Q: What does r²SCAN give for matlockite-type europium fluorobromide?
A: The atomic volume is 21.5 Å³/atom.

Task: estimate the PBE result for YCuAs2 (P4/nmm).
Answer: atomic volume 18.9 Å³/atom
As measured, it has a volume of 18.67 Å³/atom (293 K, diffraction).

Q: What does r²SCAN+rVV10 give for CsRb2K2Br5 (Immm)?
A: The atomic volume is 39.5 Å³/atom.

Q: What does r²SCAN+rVV10 give for hexagonal YPt2Sn (P63/mmc)?
A: The atomic volume is 19.9 Å³/atom.

Q: What does PBE give for tetragonal Cu3S4 (P-4)?
A: The atomic volume is 18.8 Å³/atom.

Task: estimate the r²SCAN+rVV10 result for Pm4S3 (R-3m).
Answer: atomic volume 25.4 Å³/atom

Q: What does r²SCAN give for LiYSi (P-62m)?
A: The atomic volume is 20.2 Å³/atom.

Q: What does PBEsol give for orthorhombic NpNiB4 (Pbam)?
A: The atomic volume is 9.3 Å³/atom.

Q: What does r²SCAN+rVV10 give for LiHfPdTl (F-43m)?
A: The atomic volume is 17.0 Å³/atom.

Q: What does r²SCAN+rVV10 give for FeIBrF (P-4m2)?
A: The atomic volume is 24.3 Å³/atom.

Q: What does r²SCAN+rVV10 give for monoclinic PtSi2As2 (P21)?
A: The atomic volume is 18.1 Å³/atom.

Task: estimate the r²SCAN+rVV10 result for monoclinic NaCu4O(PO4)2Cl (P21/c).
Answer: atomic volume 12.2 Å³/atom

Task: estimate the r²SCAN result for KBaSb (F-43m).
Answer: atomic volume 46.7 Å³/atom

Q: What does r²SCAN+rVV10 give for tetragonal Ag2TiBr2F4 (I4/mmm) (NSP calculation)?
A: The atomic volume is 19.1 Å³/atom.

Task: estimate the HSE06 result for orthorhombic SrCaGe (Pnma).
Answer: atomic volume 30.9 Å³/atom
As measured, SrCaGe (Pnma) has a volume of 30.77 Å³/atom (diffraction).

Task: estimate the r²SCAN result for hexagonal UNpWB6 (P6mm).
Answer: atomic volume 10.4 Å³/atom